Calculated properties

With r2SCAN+rVV10, we obtain for orthorhombic Mn4RbAsTe3 (space group Cmcm) an average volume per atom of 31.3 A^3/atom.

Calculations on stannite copper cadmium tin selenide (space group I-42m) with r2SCAN yield an average volume per atom of 24.6 A^3/atom. When it is measured, the volume is 24.26 Å³/atom (diffraction).

Calculations on trigonal cobalt iron chloride Co3Fe2Cl12 (space group P-31m) with HSE06 yield a HSE06 band gap of 2.47 eV.

Calculations on monoclinic PbI2 (plumbous iodide) (space group C2/m) with PBE yield a heat of formation of -0.59 eV atom⁻¹. Experiment gives PbI2 (P-3m1) a formation enthalpy of -175 kJ/mol (298 K).

With r2SCAN, we obtain for monoclinic Th2PN2 (space group C2/m) a ρ_calc of 8.18 g/cm³, a cohesion energy of 6.71 eV atom⁻¹ and a DOS(EF) of 0.042 per eV per atom.

Calculations on orthorhombic rubidium vanadium selenide RbVSe2 (space group Fddd) (no spin) with r2SCAN+rVV10 yield an average volume per atom of 29.5 A^3/atom.

Calculations on hexagonal Lu-Ni-Cu-Ga compound Lu3Ni2CuGa3 (space group P-62m) (no spin) with r2SCAN yield a B0 of 107 GPa.

With r2SCAN, we obtain for tetragonal lithium ruthenium oxide Li4RuO5 (space group I4/m) a magnetization M of 0.00 μB/atom.

Calculations on trigonal barium strontium chloride BaSr2Cl6 (space group P-3m1) with r2SCAN yield a magnetization M of 0.00 μB/atom.

With HSE06, we obtain for orthorhombic gold thorium chloride Au2ThCl6 (space group Ibam) a calculated band gap of 3.29 eV.

Calculations on Ca2BiIrO6 (space group R-3) with r2SCAN yield a maximum local magnetic moment of 0.77 Bohr magnetons, a saturation magnetization of 0.00 T and a magnetic energy difference ΔE = E_other − EFM (lowest-energy other order) of -31 meV per magnetic atom.

Calculations on EuNi4Cu (space group P6/mmm) with r2SCAN yield a maximum local magnetic moment of 6.66 Bohr magnetons, a saturation magnetization of 0.71 T and an abs((N_↑ − N_↓)/(N_↑ + N_↓)) at EF of 74 %.

Calculations on monoclinic Cs2MnF4 (cesium tetrafluoromanganate(II)) (space group P2_1/m) with PBE yield an average volume per atom of 26.2 A^3/atom.

With DD-RSH-CAM with spin-orbit coupling, we obtain for tetragonal Cs2AsBrCl4 (space group I4mm) a calculated band gap of 5.46 eV.

With PBEsol, we obtain for triclinic Be3LiBO5 (space group P1) a ρ_calc of 2.96 g/cm³.

With r2SCAN, we obtain for orthorhombic IrF5 (iridium(V) fluoride) (space group Cmc2_1) a maximum local magnetic moment of 0.84 Bohr magnetons, a saturation magnetization of 0.00 T and a magnetic energy difference ΔE = E_other − EFM (lowest-energy other order) of -17 meV per magnetic atom.

With HSE06, we obtain for CsCl-type common salt a calculated band gap of 5.43 eV. Experimentally, NaCl (phase not stated) has a band gap of 8.5 eV (approximate, exciton absorption not clearly separated, optical absorption).

With r2SCAN, we obtain for tetragonal ScSbO4 (space group I4_1/a) a heat of formation of -2.45 eV atom⁻¹.

With r2SCANh, we obtain for monoclinic magnesium titanium oxide MgTiO2 (space group Cm) (no spin) a heat of formation of -2.74 eV atom⁻¹.

Calculations on monoclinic PdAsS (space group C2/c) with HSE06 yield a calculated minimum direct band gap of 1.64 eV.

With r2SCAN+rVV10, we obtain for monoclinic CrO2Cl2 (space group P2_1) a ρ_calc of 2.51 g/cm³, a formation energy with respect to competing phases of 94 meV/atom and a cohesion energy of 3.75 eV atom⁻¹.

With r2SCAN, we obtain for Sr2LuTaO6 (space group C2/m) an average volume per atom of 13.8 A^3/atom.

With HSE06, we obtain for monoclinic cesium silver cadmium phosphide CsAgCd2P2 (space group C2/m) a calculated band gap of 0.71 eV.

Calculations on cubic Pd-Bi compound PdBi (space group P-43m) with r2SCAN yield a heat of formation of -0.14 eV atom⁻¹.